Simulation summary

Pt$_{2}$NiIr$_{2}$ in R$\bar{3}$m / PBEsol+DMFT / highest long-lived on-site d-electron moment in the paramagnetic (PM) phase: 0.340 Bohr magnetons / largest unscreened (instantaneous) d-shell local moment: 1.038 Bohr magnetons / quasiparticle mass enhancement 1/Z: 1.403
MoPt2-type Pt$_{2}$W, -1.5% uniaxial strain along [100] / HSE06 / DOS near E$_{F}$ (about ±0.2 eV): 0.431 states/eV per atom / Fermi-surface average of v$_{F}$: 6.965 10⁵ m/s
Ca4AuCu in I422 / PET-MAD-S 1.6 (machine-learned potential) / lowest zone-center optical phonon frequency (negative if imaginary): -38.05 1/cm
Cs2PdF6 in P-3m1, at 10 GPa / LDA / cell volume per atom: 13.8 Å³ per atom; vs experiment: Cs2PdF6 (Fm-3m) at ambient pressure: volume 20.25 Å³/atom (diffraction)
ZrHfS$_{2}$Te$_{2}$ in Cm / rev-vdW-DF2 / DOS near E$_{F}$ (about ±0.2 eV): 0.130 states/eV per atom
AgAuAl2S4 in I-4 / PBEsol+D3 / orientationally averaged effective hole mass (harmonic average): 0.652 m₀ / G$_{VRH}$: 14.19 GPa / Young's modulus (Voigt–Reuss–Hill average): 40.34 GPa / ω$_{max}$(Γ) of the simulation cell: 467.3 1/cm / ν$_{H}$: 0.422 / polycrystalline P-wave velocity: 4.587 km/s
ZnS in R3m, +4.5% biaxial strain in the (0001) plane / Stillinger-Weber (force field) / lowest zone-center optical phonon frequency (negative if imaginary): 62.98 1/cm
Ga$_{4}$PAs$_{2}$Sb in P$\bar{4}$2m / GFN1-xTB (tight binding) / G$_{VRH}$: 26.28 GPa / Young's modulus (Voigt–Reuss–Hill average): 68.79 GPa / elastic constant C$_{11}$: 86.11 GPa / elastic constant C$_{12}$: 46.21 GPa / elastic constant C$_{13}$: 47.14 GPa / elastic constant C$_{33}$: 86.43 GPa
InCuMgS$_{3}$ in Cm / MACE-MPA-0 (machine-learned potential) / cell volume per atom: 22.4 Å³ per atom
Nb9Fe2Ru in C2/m, -1% biaxial strain in the (001) plane / LDA (VWN) / DOS near E$_{F}$ (about ±0.4 eV): 0.832 states/eV per atom
beta-PbO2 in P42/mnm, -0.75% uniaxial strain along [100] / B3LYP / E(ε) − E(0): -0.120 meV/atom / applied uniaxial stress (σ > 0 for tension): -0.376 GPa
Al$_{2}$V$_{6}$C in Immm / HSE06 / calculated bandgap energy: 0.00 eV